Computed values

At the LDA level, the (1 1 0) face of indium gallium aluminum nitride InGa2Al2N5 (space group No. 107) (6.4 Å thin film) (remark: doubtful: the gap is so narrow that the bands may be crossed or inverted) shows a calculated band gap of 0.08 eV.
At the HSE06 level, intermetallic ZnIn5Ga4 (1 0 0) (space group No. 12) (8.4 Å thin film) shows a calculated band gap of 0.00 eV.
At the TASK level, MgAlGaS2Se2 (space group P1) shows a calculated band gap of 3.96 eV.
According to PBEsol, intermetallic Pt8PdCu2 (1 0 0) (space group No. 12) (13.4 Å thin film) has a calculated band gap of 0.00 eV.
At the HSE06 level, Ba2Pt2InPbGe4 (space group No. 99) shows a calculated band gap of 0.00 eV.
At the TASK level, vacancy-ordered double perovskite Rb2TiCl6 (space group Fm-3m) shows a calculated band gap of 2.93 eV.
According to HSE06+D3(BJ), Bi4Sb2S2Te7 (space group P1) has a calculated band gap of 0.57 eV.
At the HSE06 level, LuFeO3 orthoferrite (1 0 0) (11.0 Å thin film) shows a calculated band gap of 2.37 eV. When LuFeO3 (Pnma) is measured, the optical gap is 2.06 eV (taking the gap as direct, at an unstated temperature, from a Tauc plot of absorbance, on a powder).
At the HSEsol level, intermetallic FeIrCo4 (1 1 0) (space group No. 47) (8.2 Å thin film) (remark: not the ground state) shows a calculated band gap of 0.00 eV.
At the HSE06@PBE level, SnGeSeTe (11-20) (space group No. 160) (10.5 Å thin film) shows a calculated band gap of 0.86 eV.
At the HSE06 level, the (010) surface of In2Ga3As2Sb3 (space group Imm2) (8.6 Å film) shows a calculated band gap of 0.95 eV.
According to PBEsol, the titanium iridium silicide TiIrSi (space group No. 187) has a calculated band gap of 0.00 eV.
According to PBEsol, HfZr3Nb2V2N8 (space group No. 1) has a calculated band gap of 0.00 eV.
At the HISS level, the (010) surface of Mg4La2PtAg (space group Amm2) (8.8 Å film) shows a calculated band gap of 0.00 eV.
At the PBEsol level, Nb4SnC2S (11-20) (space group No. 187) (8.1 Å thin film) shows a calculated band gap of 0.00 eV.
At the MGGAC level, intermetallic MgFe2 (space group No. 194) shows a calculated band gap of 0.00 eV.
According to LDA, the (1 0 0) face of calcium silver gallium sulfide CaAg2GaS4 (space group No. 121) (10.2 Å thin film) has a calculated band gap of 0.00 eV.
According to PBEsol, a (100) slab of intermetallic AuCu2Zn (approx. thickness 8 Å, Pd instead of the outermost Au) has a calculated band gap of 0.00 eV.
At the HSE06 level, a (101) slab of intermetallic Ti2Ni (~14 Å thick ({310} of the parent cubic lattice), outermost Ti replaced by Nb) shows a calculated band gap of 0.00 eV.
According to PBEsol, intermetallic Ti3Au5 (1 1 0) (space group No. 123) (7.2 Å thin film) has a calculated band gap of 0.00 eV.
At the HSE06 level, D019 MoRh3 (space group No. 194) shows a calculated band gap of 0.00 eV.
According to TASK, the (1 0 0) face of indium aluminum oxide InAlO3 (space group No. 62) (10.5 Å thin film) has a calculated band gap of 3.37 eV.
According to HSE06, a (11-20) film of Y2CF2 (about 7 Å thick (on the ordered crystal's own axes), with Lu for the outermost Y) has a calculated band gap of 1.90 eV.
According to HSE06, intermetallic Sc4Rh2CuZn (10-10) (space group No. 166) (5.3 Å thin film) has a calculated band gap of 0.00 eV.
At the PBE0 level, CsRbLi2SiO4 (space group No. 2) shows a calculated band gap of 6.63 eV.
According to HSE06, the (1 0 0) face of barium strontium tungsten oxide BaSrW2O8 (space group No. 119) (11.8 Å thin film) has a calculated band gap of 6.06 eV.
At the r²SCAN level, the (1 1 0) face of barium strontium chromium oxide BaSrCrO4 (space group No. 11) (8.0 Å thin film) shows a calculated band gap of 1.38 eV.
According to LDA, an isolated sheet of CaTlSCl (space group No. 160) (3 layers thick) (remark: doubtful: so small a gap may close between the k-points) has a calculated band gap of 0.04 eV.
At the r²SCAN+D3(BJ) level, the (010) surface of Be2HgZnSe4 (space group Cm) (9.7 Å film) shows a calculated band gap of 2.08 eV.
According to HSE06, the (101) surface of TaIr2 (space group I41/amd) (7.7 Å film) has a calculated band gap of 0.00 eV.
According to HSE03, the magnesium oxide MgO (space group No. 186) has a calculated band gap of 5.01 eV. Experimentally, MgO (Fm-3m) has a band gap of 7.7 eV (approximate).
According to TM, the tin germanide SnGe5 (space group No. 36) has a calculated band gap of 0.00 eV.